At the r²SCAN+D3(BJ) level, B2NP in Cm shows a calculated energy gap of 0.00 eV.
According to HSE06@PBE, the scheelite ZrGeO₄ (001) surface (8.0 Å thick) has a calculated energy gap of 5.49 eV.
At the HSE06 level, the tetragonal GaAl₄P₅ (100) surface in I4̄m2 (3.9 Å thick) shows a calculated energy gap of 3.02 eV.
According to LDA, the monoclinic CuAl₆ (100) surface in C2/m (5.6 Å thick) has a calculated energy gap of 0.00 eV.
According to RPBE+D3, trigonal GeSe₂ in P3̄m1 has a calculated energy gap of 0.00 eV. As measured, GeSe2 (amorphous) has an optical gap of 2.2 eV (optical absorption).
At the HSE06@PBE level, the ZnO (101̄0) surface (11.4 Å thick) shows a calculated energy gap of 2.50 eV. As measured, bulk ZnO (P63mc) has a band gap of 3.37 eV (powder, 10 K, photoluminescence).
According to non-SCC DFTB+LJ (tight binding), a 2D sheet of rhombohedral MoS₂ (5 ML) has a calculated energy gap of 1.84 eV.
According to HSEsol, Sn3Si2GeC6 in Cm has a calculated energy gap of 1.77 eV.
At the r2SCAN level, the (100) surface of beta-Ga2O3 in C2/m (17.9 Å film) shows a calculated energy gap of 2.91 eV. As measured, bulk Ga2O3 (β, C2/m) has an optical gap of 4.7 eV (single crystal, (100) face, UV transmission).
According to PBEsol, monoclinic CoNiAl₂ in P2₁ has a calculated energy gap of 0.00 eV.
At the PBEsol level, the orthorhombic InGaAlAs₃ (010) surface in Imm2 (10.3 Å thick) shows a calculated energy gap of 0.65 eV.
According to HSE06, rocksalt RbBr in Fm3̄m has a calculated energy gap of 5.49 eV. When RbBr (Fm-3m) is measured, the band gap is 7.4 eV (rocksalt).
According to PBEsol, the scheelite-type HfGeO₄ (001) surface (10.5 Å thick) has a calculated energy gap of 3.63 eV.
According to HSE06, the (001) surface of PdAs2 in C2/c (8.0 Å film) has a calculated energy gap of 0.00 eV.
At the r²SCAN+D3(BJ) level, In2SeS in R3m shows a calculated energy gap of 1.01 eV.
At the LDA level, the (001) surface of rock-salt NbC in Fm-3m (13.3 Å film) shows a calculated energy gap of 0.00 eV. Experiment gives bulk NbC (NaCl type, Fm-3m) a band gap of 0 eV (a metal, no gap).
According to LDA (VWN), a slab model of the (001) surface of YN (ca. 15 Å thick, outermost yttrium exchanged for lanthanum) (remark: doubtful: the gap is so narrow that the bands may be crossed or inverted) has a calculated energy gap of 0.08 eV.
At the HSE06@PBE level, the WZ GaAs (101̄0) surface (3.4 Å thick) shows a calculated energy gap of 2.53 eV. In experiments on bulk GaAs (phase not stated), the band gap is 1.43 eV (E0 gap).
At the r²SCAN+D3(BJ) level, alpha-MgCl₂ shows a calculated energy gap of 6.48 eV. As measured, MgCl2 (R-3m) has a band gap of 9.2 eV.
According to PBEsol, hexagonal MoPb₂ in P6₂22 has a calculated energy gap of 0.00 eV.
According to GLLB-SC, monoclinic W₃MoS₆Se₂ in Cm has a calculated energy gap of 1.24 eV.
According to r2SCAN, a slab model of the (001) surface of Cu₂S (ca. 8 Å thick, outermost copper exchanged for lithium) has a calculated energy gap of 0.72 eV.
At the PBE+D3(BJ) level, a 2D sheet of monoclinic SnPt₂Se₆ in C2/m (2 ML) shows a calculated energy gap of 0.44 eV.
At the HSE06@PBE level, the monoclinic Ge₄Si (100) surface in C2/m (d_slab = 11.5 Å, hydrogen termination) shows a calculated energy gap of 1.60 eV. Experiment gives bulk Ge0.8Si0.2 (diamond, random alloy, Fd-3m) a band gap of 0.85 eV (300 K).